First-principles data

Task: estimate the HSE06@PBE result for a freestanding sheet of InTe (#194) (N = 3 layers).
Answer: calculated VBM–CBM gap 1.1 eV
Measurements on InTe (P63/mmc) find a band gap of 2.1 eV (film, 1 layer, scanning tunnelling spectroscopy).

Task: estimate the DFT-PBE result for the (001) surface of C54 TiGe2 (Fddd) (4.4 Å film).
Answer: mean NN distance 2.599 Å, film thickness measured between the outermost atomic centers 2.385 Å and min. internuclear distance 2.599 Å

Task: estimate the DFT-PBE result for a neutral oxygen vacancy (VO) (site 2 of 7) in TaNbO5 (#25) (28-site supercell) (remark: doubtful).
Answer: total spin moment ms of the cell 0.217 Bohr magnetons and largest local magnetic moment (spin contribution) 0.029 Bohr magnetons

Task: estimate the DFT-r2SCAN result for cubic SrTiO3.
Answer: calculated VBM–CBM gap 2.3 eV
Experimentally, it has a band gap of 3.25 eV (perovskite, ellipsometry).

Q: What does DFT-PBE give for a (100) slab of monoclinic Ga2O3 (film thickness 18.2 Å)?
A: The electron affinity is 5.0 eV.
As measured, the (100) surface of Ga2O3 (C2/m) has an electron affinity of 4 eV (single crystal, (100) face, photoemission spectroscopy).

Q: What does DFT (LDA) give for a neutral silicon vacancy (VSi) (site 1 of 2) in kyanite (Al2SiO5) (#2) (32-site supercell) (remark: doubtful: differences from other cells or methods may come from unequal k-meshes, smearings or other settings)?
A: The largest local magnetic moment (spin contribution) is 0.520 Bohr magnetons.

Q: What does revTPSS give for a neutral O vacancy (site 2 of 2) in YLuO3 (R32) (30-atom cell, from the pure elements) (remark: doubtful: it includes the strain energy of another functional's geometry)?
A: The formation enthalpy is 6.6 eV.

Q: What does PET-MAD-S 1.6+D3(BJ) (machine-learned potential) give for neutral antisite sulfur on the tin sublattice (SSn) in SnGeSSe3 (#156) (24 atoms per supercell, pure elements as reference)?
A: The formation enthalpy is 2.7 eV.

Task: estimate the rVV10 result for the (001) surface of Ta (Im-3m) (11.5 Å film).
Answer: calculated VBM–CBM gap 0.0 eV
Measurements on bulk Ta (Im-3m) find a band gap of 0 eV (a metal, no gap).

Task: estimate the EAM (force field) result for AuPb4 (#68).
Answer: mean atomic volume 30 Å3/atom

Task: estimate the rev-vdW-DF2 result for 1T-HfTe2 (P-3m1).
Answer: DOS within ~0.4 eV of EF 0.214 states/eV per atom

Q: What does DFT-PBEsol give for K6Si2O7 (#14)?
A: The calculated largest Eg near the Fermi energy is 3.675 eV and the calculated HOMO-LUMO energy gap ΔEHL is 3.675 eV.